Simulation summary

With SCAN+rVV10, we obtain for W_Sc in B2 ScCo (site fraction 1/16) (remark: doubtful: it includes the strain energy of another functional's geometry) a substitution energy E_sub of 0.52 eV.
Calculations on the (10-10) surface plane of K2MnGeF6 (space group R-3) (3.5 Å slab) with GGA-PBEsol yield a CBM depth below vacuum of 2.41 eV.
With LDA, we obtain for V2WSi6 (space group C222) a DOS near EF (about ±0.4 eV) of 0.415 states/eV per atom.
With r²SCAN, we obtain for V8Ir (space group I4/mmm) an enthalpy of formation of -0.26 eV/atom.
Calculations on a sheet of ScAgP2Se6 (space group P-31c) (3 layers) with r2SCAN+D3(BJ)-ATM yield a CBM depth below vacuum of 4.06 eV.
Calculations on Mg2RhSi (space group P63/mmc) with r2SCAN+SOC yield a DOS near EF (about ±0.2 eV) of 0.208 states/eV per atom.
With r2SCAN+D3(BJ)-ATM, we obtain for S_Br in Rb2SeBr4 (space group I4/mmm) (site fraction 1/16) a substitution energy E_sub of 1.33 eV.
With LDA, we obtain for Pb_Mg (next to 3 Mg, 3 Sn and 8 Y) in Mg3Y4Sn (space group R-3m) (site fraction 1/12) (remark: doubtful: it includes the strain energy of another functional's geometry) a substitution energy E_sub of -1.17 eV.
With rVV10, we obtain for a sheet of TiS3 (space group Cmcm) (3 layers) a CBM depth below vacuum of 5.24 eV.
Calculations on the (10-10) surface of ScAg3Zn2 (space group P63/mmc) (3.9 Å film) with GGA-PBEsol yield an E_vac − EF of 4.09 eV.
With r²SCAN, we obtain for La6Cu3Zn10In2Ga9 (space group P2) (closely spaced impurity pair) (remark: doubtful: the average over energy may be far from the value at the Fermi level itself, and can even change the other way) a DOS near EF (about ±0.4 eV) of 0.363 states/eV per atom.
With GGA-PBEsol, we obtain for Vac_N^{0} (site 5 of 6) in Sc4InGaN6 (space group Pmm2) (cell size N_atoms = 24) a calculated energy gap between occupied and unoccupied states of 0.000 eV.
Calculations on Zr3Nb2Ge3 (space group P63/mcm) with optB86b-vdW yield a DOS near EF (about ±0.4 eV) of 0.605 states/eV per atom.
Calculations on Hf5Te4 (space group I4/m) with HSEsol yield a DOS near EF (about ±0.4 eV) of 0.426 states/eV per atom.
Calculations on ordered Mg1.5Zn0.5In (space group P4/mmm) with r²SCAN yield a unit-cell parameter a of 3.148 Å and a c-axis length of 12.67 Å.
With r2SCAN+SOC, we obtain for Vac_Ti^{0} (site 4 of 5) in Ti12PtIn3 (space group P4/mmm) (cell size N_atoms = 32) a DOS near EF (about ±0.4 eV) of 1.303 states/eV per atom.
With r²SCAN, we obtain for the (10-10) surface plane of Ti2ZnAl3 (space group P6_3/mmc) (8.9 Å slab) a DOS near EF (about ±0.2 eV) of 0.801 states/eV per atom.
When bulk SrCu2SiS4 (P3121) is measured, the band gap is 3.04 eV (powder, 295 K, diffuse reflectance). With GGA-PBEsol, we obtain for the (100) surface of SrCu2SiS4 (space group I-42m) (6.1 Å film) a calculated bandgap energy of 1.53 eV.
Calculations on Bi_Pd (9-fold site) in Pd3S (space group Cmcm) (site fraction 1/24) with GGA-PBEsol yield a substitution energy E_sub of 0.76 eV.
With GGA-PBEsol, we obtain for the (100) surface plane of HfZr2N (space group Cmc2_1) (6.4 Å slab) an E_vac − EF of 3.21 eV.
With N12, we obtain for the (11-20) surface plane of ordered AlP0.2Sb0.8 (space group R3m) (4.3 Å slab) a calculated Eg^dir of 1.783 eV.
Calculations on Ba_La (next to 4 Pd and 8 Si) in La2PdSi3 (space group Fmmm) (site fraction 1/8) with HSE03 yield a DOS near EF (about ±0.4 eV) of 0.392 states/eV per atom.
Calculations on Ta_Nb (next to 3 Hf, 3 Mo and 6 Nb) in Hf3Nb2Mo3C4 (space group P3m1) (doped with 25% tantalum) with LDA yield a DOS near EF (about ±0.4 eV) of 0.712 states/eV per atom.
Calculations on the (11-20) surface of Ba2SnTe3 (space group P-3m1) (11.9 Å film) with r²SCAN yield an IP of 3.87 eV.